Within BEEF-vdW, BaHgS2 (space group Pmc21) is found to have a lattice constant a of 4.293 Å, a lattice constant b of 14.702 Å and a lattice constant c of 7.487 Å. Experiment gives it a = 4.217, b = 14.409, c = 7.335 Å (296 K, diffraction, on the paper's own axes).
boron sulfide-I was studied in AM05 (remark: it relaxed far from the starting structure), where its lattice constant a equals 8.832 Å, its lattice constant b equals 10.851 Å, its lattice constant c equals 24.680 Å and its cell angle β equals 59.69 degrees.
rock-salt hafnium carbide was studied in r²SCAN+D4, where its lattice constant a equals 4.633 Å. In the lab, HfC (Fm-3m) shows a = 4.636 Å (fcc, 298 K).
Within DFT (r2SCAN), AgGaTe2 (space group I-42d) is found to have a lattice constant a of 6.366 Å and a lattice constant c of 12.118 Å. In the lab, it shows a = 6.301, c = 11.96 Å (chalcopyrite, 298 K).
hexagonal graphite (carbon) was studied in LAK, where its lattice constant a equals 2.461 Å and its lattice constant c equals 7.022 Å. As measured, it has a = 2.46, c = 6.67 Å (graphite).
Within PBE0, paraelectric antimony sulfoiodide is found to have a lattice constant a of 8.970 Å, a lattice constant b of 4.088 Å and a lattice constant c of 10.711 Å. Experiment gives it a = 8.533, b = 4.104, c = 10.142 Å (powder, 300 K, synchrotron XRD, on the paper's own axes).
MoSi2-type Hf2Cu was studied in revTPSS, where its lattice constant a equals 3.140 Å and its lattice constant c equals 11.001 Å. Experiment gives it a = 3.164, c = 11.153 Å (C11b).
Within DFT (r2SCAN), barium zinc pyrophosphate (BaZnP2O7) (space group P-1) is found to have a lattice constant a of 5.311 Å, a lattice constant b of 7.357 Å, a lattice constant c of 7.595 Å, a cell angle α of 102.57 degrees, a cell angle β of 92.50 degrees and a cell angle γ of 94.11 degrees.
Within r²SCANh, antimony tetroxide (SbO2) (space group Pna21) is found to have a lattice constant a of 5.436 Å, a lattice constant b of 4.823 Å and a lattice constant c of 11.815 Å. Experiment gives it a = 5.444, b = 4.809, c = 11.769 Å (cervantite (orthorhombic), 300 K, powder XRD full-profile refinement, on the paper's own axes).
HoIr (space group Pm-3m) was studied in AM05, where its lattice constant a equals 3.357 Å. As measured, it has a = 3.383 Å (diffraction).
Within vdW-DF-cx, Pb3Bi(PO4)3 (space group Cc) is found to have a lattice constant a of 10.380 Å, a lattice constant b of 14.643 Å, a lattice constant c of 8.981 Å and a cell angle β of 125.19 degrees.
Within LAK, Ba5In4Te4S7 (space group Imm2) is found to have a lattice constant a of 4.460 Å, a lattice constant b of 40.082 Å and a lattice constant c of 7.544 Å. As measured, it has a = 4.376, b = 39.11, c = 7.345 Å (293 K, diffraction, on the paper's own axes).